Fe2V2O7 (P-1) | r²SCAN | formation energy -2.18 eV atom⁻¹
LiHfBiO (P4/nmm) | HSE | formation energy -1.50 eV atom⁻¹
Na2TaNbO6 (R3) | GGA-PBEsol | mean linear thermal expansion coefficient at 300 K (full QHA, PBEsol) 16.7 10⁻⁶/K | PBEsol thermal expansion mode cancellation ratio −α_neg/α_pos at 300 K 0.0 %
CeMnO3 (Pnma) | r²SCAN | formation energy -2.98 eV atom⁻¹
Li5AuI6 (P3m1) | HSE | theoretical Eg^dir 2.39 eV
RbNdS2 (R-3m) | GGA-PBE | volume 29.9 Å³/atom [expt.: volume = 29.06 Å³/atom (293 K, diffraction)]
Rb3InV2O8 (P-3m1) | r²SCAN | net magnetic moment μ 0.00 μB per atom
Sb2Te3 (C2/m) | r2SCAN+D4 (remark: the crystal is unstable) | −ΔE_rxn for O2 uptake 4.48 eV per molecule
LaEuZr2N4 (R-3m) | r²SCAN | bulk elastic modulus 182 GPa
K2Ti6O12S (C2/m) | r2SCAN+rVV10 | volume 14.2 Å³/atom
NbWB2 (Amm2) | GGA-PBE | net magnetic moment μ 0.00 μB per atom
Ag5Fe3Al2S10 (C2) | r²SCAN | net magnetic moment μ 0.00 μB per atom